Calculated properties

VSnS2Se2 (P3m1) by r²SCAN+rVV10 => D(E) averaged from about 0.2 eV below to about 0.2 eV above EF 0.363 states/eV per atom, spin polarization near the Fermi level 74.97 %, maximum atom-resolved spin moment 1.390 μ_B
V4CN3 (Pm-3m, cubic) by GGA-PBE => D(E) averaged from about 0.2 eV below to about 0.2 eV above EF 0.748 states/eV per atom
CsCl-type AgSc by AM05 => D(E) averaged from about 0.2 eV below to about 0.2 eV above EF 0.833 states/eV per atom, Fermi-surface average of vF 4.475 10⁵ m/s, elastic constant C12 80.52 GPa
WMo3N4 (P2/m) by GGA-PBE => D(E) averaged from about 0.2 eV below to about 0.2 eV above EF 0.445 states/eV per atom, Voigt–Reuss–Hill shear modulus 232.9 GPa, modulus of elasticity (Hill average) 574.3 GPa
Nb2Hf2N3 (R3m, rhombohedral) by r²SCAN => D(E) averaged from about 0.2 eV below to about 0.2 eV above EF 0.444 states/eV per atom
Ti4CN3 (C2/m, monoclinic), (001)-plane biaxial strain: +2.4% by r²SCAN => D(E) averaged from about 0.2 eV below to about 0.2 eV above EF 0.361 states/eV per atom
SnCoBaTe4 (I-4, tetragonal) by GGA-PBEsol (remark: doubtful) => D(E) averaged from about 0.2 eV below to about 0.2 eV above EF 0.226 states/eV per atom, spin polarization near the Fermi level -73.41 %
niobium nitride (Fm-3m, cubic) by GGA-PBEsol => D(E) averaged from about 0.2 eV below to about 0.2 eV above EF 0.467 states/eV per atom, Fermi-surface average of vF 8.352 10⁵ m/s, Voigt–Reuss–Hill shear modulus 136.2 GPa, modulus of elasticity (Hill average) 359.7 GPa, E − E(WC-type) 198.2 meV atom⁻¹, Poisson's ratio νH in the Hill approximation 0.321; vs measured: shear modulus 165 GPa (Voigt average of elastic constants measured by neutron scattering), Young's modulus 360 GPa (cubic, 298 K), Poisson's ratio 0.26 (sound velocity)
RuTi (Pm-3m, cubic), with the lattice vectors of TiFe by LDA (VWN) => D(E) averaged from about 0.2 eV below to about 0.2 eV above EF 0.268 states/eV per atom, Fermi-surface average of vF 7.613 10⁵ m/s
Cu2CaSrO4 (P4/mmm, tetragonal) by GGA-PBE => D(E) averaged from about 0.2 eV below to about 0.2 eV above EF 0.186 states/eV per atom
AgCo3 (P-6m2, hexagonal) by GGA-PBEsol => D(E) averaged from about 0.2 eV below to about 0.2 eV above EF 0.961 states/eV per atom, Fermi-surface average of vF 2.891 10⁵ m/s, spin polarization near the Fermi level -65.64 %, maximum atom-resolved spin moment 1.615 μ_B, Drude plasma energy ħω_p averaged over directions 5.644 eV, ωp (basal plane) 5.947 eV
PtPb4C4Sn (P3m1, trigonal) by GGA-PBE => D(E) averaged from about 0.2 eV below to about 0.2 eV above EF 0.461 states/eV per atom
L10 AgAu, (100)-plane biaxial strain: +1% by GGA-PBEsol => D(E) averaged from about 0.2 eV below to about 0.2 eV above EF 0.243 states/eV per atom, Fermi-surface average of vF 11.59 10⁵ m/s, energy relative to the unstrained structure 2.304 meV atom⁻¹, avg. in-plane stress (+ = tension) 2.225 GPa
ZnPtCd2 (P4/mmm, tetragonal) by RPBE => D(E) averaged from about 0.2 eV below to about 0.2 eV above EF 0.367 states/eV per atom, Fermi-surface average of vF 9.109 10⁵ m/s
Sn2Cd2Ti2Zr (Fmmm, orthorhombic) by LAK => D(E) averaged from about 0.2 eV below to about 0.2 eV above EF 0.680 states/eV per atom
cubic nickel oxide, (001)-plane biaxial strain: -2.4% by LDA (VWN) (remark: doubtful) => D(E) averaged from about 0.2 eV below to about 0.2 eV above EF 0.955 states/eV per atom, Fermi-surface average of vF 4.082 10⁵ m/s